DFT results

When the monoclinic MgHfTiO$_{5}$ (100) surface (C2/m) (film 10.0 angstroms in thickness) is calculated with r²SCAN, the CBM depth below vacuum is 4.66 eV. When orthorhombic CoPt$_{2}$Ni (Pmmm) is calculated with PET-OMat-S (machine-learned potential), the wavenumber of the lowest-lying optical phonon at the Brillouin zone centre (negative if imaginary) is 80.99 1/cm. We ran LDA on rhombohedral PdNi (R$\bar{3}$m) and found that its density of electronic states g(E) within roughly 0.2 eV on either side of the Fermi level is 1.601 states/eV per atom, its average v$_{F}$ is 2.928 10⁵ m/s, its near-E$_{F}$ spin polarization is -74.17 % and its largest single-site spin moment (m$_{max}$) is 0.760 μB. When monoclinic K$_{6}$Cl$_{5}$Br (C2/m) is calculated with PBEsol, the formation energy per atom is -1.96 eV per atom. We ran r²SCAN on the zircon-type BNbO$_{4}$ (110) surface (film 8.7 angstroms in thickness) and found that its E$_{vac}$ − E$_{VBM}$ is 8.21 eV. When TaNbAs3P (Cm) is calculated with PBE, the crystal density is 8.217 g/cm3, the mean nearest-neighbor separation is 2.588 Å, the a-axis length is 9.296 Å, the unit-cell parameter b is 3.377 Å, the unit cell dimension c is 13.75 Å and the conventional unit-cell parameter β is 97.30 deg. When TaWS4 (Cm) is calculated with r²SCAN+rVV10, the volume is 18.7 Å3/atom. When the (10-10) surface of alpha-LiAlO2 (R-3m) (8.2 Å film) is calculated with PBE, the E$_{surf}$ is 3.33 J m-2. We ran PBEsol on beta-Ge$_{3}$N$_{4}$ (P6$_{3}$/m) (remark: doubtful) and found that its formation energy per atom is -0.16 eV per atom. In the lab, Ge3N4 (phase not stated) shows a formation enthalpy of -15.7 kcal/mol (298 K). When a neutral Cd-on-Se antisite in Cd3SeTe2 (P3m1) (24-atom cell, from the pure elements) is calculated with PET-OMat-S+D3(BJ) (machine-learned potential), the formation enthalpy is 3.14 eV. When the (111) surface of Pd (Fm-3m) (13.4 Å film) is calculated with PBEsol, the work function Φ is 5.37 eV. Measurements on the (111) surface of Pd (Fm-3m) find a work function of 5.9 eV ((111) face). We ran PBE on orthorhombic ordered Hf$_{0.5}$Ti$_{1.5}$N (Amm2) and found that its density of electronic states g(E) within roughly 0.2 eV on either side of the Fermi level is 0.474 states/eV per atom. When a neutral vacancy on the bromine sublattice (VBr) (site 3 of 3) in monoclinic SbOBr$_{3}$ (C2/m) (calculated in a cell of 30 atoms) is calculated with LDA (remark: doubtful: the average over energy may be far from the value at the Fermi level itself, and can even change the other way), the density of electronic states g(E) within roughly 0.4 eV on either side of the Fermi level is 0.370 states/eV per atom. We ran PBEsol on aluminum on the tin site (AlSn) in tetragonal Mg$_{2}$SnSiN$_{4}$ (I$\bar{4}$) (1 of 4 replaced) (remark: doubtful: it includes the strain energy of another functional's geometry) and found that its substitution energy is -1.19 eV. We ran PBEsol on Bi substituting for Se (site 2 of 2) in SnGe4Se2Te3 (Cm) (1 in 6) and found that its a-axis length is 7.379 Å, its unit-cell parameter b is 4.113 Å, its unit cell dimension c is 16.99 Å, its average of the 6 shortest interatomic distances from the doping site is 2.931 Å and its volumetric strain based on volume per atom is 1.035 %. We ran PBE on ZrTiV2Co4Si4 (Pm) and found that its crystal density is 6.274 g/cm3, its mean nearest-neighbor separation is 2.370 Å, its a-axis length is 6.135 Å, its unit-cell parameter b is 3.660 Å, its unit cell dimension c is 6.943 Å and its conventional unit-cell parameter β is 90.35 deg. We ran LDA on fcc Pt (remark: doubtful) and found that its density of electronic states g(E) within roughly 0.4 eV on either side of the Fermi level is 1.465 states/eV per atom. We ran PBE on germanium on the silicon site (GeSi) in wurtzite-derived ZnSiN$_{2}$ (1 of 8 replaced) and found that its a-axis length is 5.311 Å, its unit-cell parameter b is 6.333 Å, its unit cell dimension c is 5.094 Å, its average of the 4 shortest interatomic distances from the doping site is 1.863 Å and its volumetric strain based on volume per atom is 1.338 %. When the (100) surface of NiFe (C2) (4.0 Å film) is calculated with r²SCAN, the work function Φ is 4.98 eV. When the monoclinic ordered GeS$_{0.5}$Te$_{0.5}$ (010) surface (Cm) (film 8.1 angstroms in thickness) is calculated with PBE, the CBM depth below vacuum is 4.00 eV. We ran LDA on rhombohedral ZnSiTe$_{3}$ (R3m) (remark: doubtful: it includes the strain energy of another functional's geometry) and found that its formation energy per atom is -0.02 eV per atom. When the rhombohedral InAlAsSb (11$\bar{2}$0) surface (R3m) (film 8.7 angstroms in thickness) is calculated with PW91, the E$_{vac}$ − E$_{VBM}$ is 4.81 eV. When a neutral C interstitial in TiWAl6 (P4/mmm) (32-atom cell) is calculated with LDA, the density of electronic states g(E) within roughly 0.4 eV on either side of the Fermi level is 0.343 states/eV per atom. We ran PBEsol on a (101) slab of Th$_{2}$Al (thickness ~11 Å, Y replacing the outermost Th atoms) and found that its work function Φ is 3.22 eV.